Simulation summary

| Formula | Symmetry | System | Functional | Remark | Result | experiment |
|---|---|---|---|---|---|---|
| L12 Pt3Mn | - | - | PBE | - | volume 15.2 Å³/atom | volume = 14.80 Å³/atom (diffraction) |
| SrLiSb | Pnma | (0 1 0) surface plane, 9.5 Å slab | PBEsol | - | calculated band gap 1.12 eV | - |
| Hg4Se3S | P-43m | - | PET-MAD-S 1.6 (machine-learned potential) | - | shear modulus (Hill average) 13.11 GPa; Young's modulus (Hill average) 36.07 GPa; energy of mixing from HgSe and HgS in the F-43m structure 3.530 meV/atom; Poisson's ratio (Hill average) 0.375; longitudinal speed of sound in a polycrystal 2.921 km/s; transverse speed of sound in a polycrystal 1.304 km/s | - |
| palladium diphosphide | C2/c | Si-for-P substitution, 4.17% Si-doped | optB86b-vdW | - | calculated widest gap near the Fermi level 0.334 eV; calculated gap between filled and empty levels 0.000 eV | undoped PdP2 (C2/c): band gap = 0.65 eV |
| LaLuO3 | P3m1 | (11-20) surface, 7.5 Å film | PBE | - | electron affinity 1.38 eV | - |
| Pb2BrI3 | P3m1 | neutral Pb vacancy (next to 3 Br and 3 I), relative to the pure elements, supercell of 24 atoms | SevenNet-l3i5+D3(BJ) (machine-learned potential) | - | formation energy 2.71 eV | - |
| BiSbSeTe2 | C2/m | free-standing 2D crystal, number of layers: 2 | PBE+D3(BJ) | - | ionization energy 4.91 eV | - |
| AlGaInP3 | Imm2 | (0 1 0) surface plane, 4.0 Å slab | BLYP+D3 | - | electron affinity 3.25 eV | - |
| CoMnSi | Pnma | (1 0 0) surface plane, 5.6 Å slab | BLYP | - | density of states within about 0.2 eV of the Fermi level 0.663 states/eV per atom; spin polarisation near the Fermi level -28.30 %; largest spin moment on one atom 3.436 μB | - |
| SnPtS2Se2 | - | Bi substituting for Se in a sheet, 8.33% Bi | PBEsol | doubtful | density of states within about 0.4 eV of the Fermi level 0.139 states/eV per atom | - |
| Ga2CO | P3m1 | (11-20) surface plane, 10.0 Å slab | r2SCAN | doubtful | work function 5.09 eV | - |
| Sn2Si3C4Ge | P3m1 | neutral Si vacancy (next to 4 C), 40-atom cell, from the pure elements | r2SCAN | - | formation energy 4.42 eV | - |
| NiAs-type titanium arsenide | - | (11-20) surface plane, 9.0 Å slab | LDA | - | calculated band gap 0.00 eV | - |
| chromium sesquisulfide | R-3 | neutral interstitial B, 30-atom supercell | PBEsol | doubtful: the moment doesn't fit the electron count, so bands are partly filled on this k-mesh | net spin moment of the cell 1.178 μB; largest spin moment on one atom 2.437 μB | - |
| Co7Ir3 | P3m1 | - | SevenNet-l3i5 (machine-learned potential) | - | bulk modulus 230 GPa | - |
| AlZnSrSi2 | P3m1 | - | SevenNet-l3i5 (machine-learned potential) | - | lowest optical phonon at the zone centre (negative if imaginary) 73.21 cm⁻¹ | - |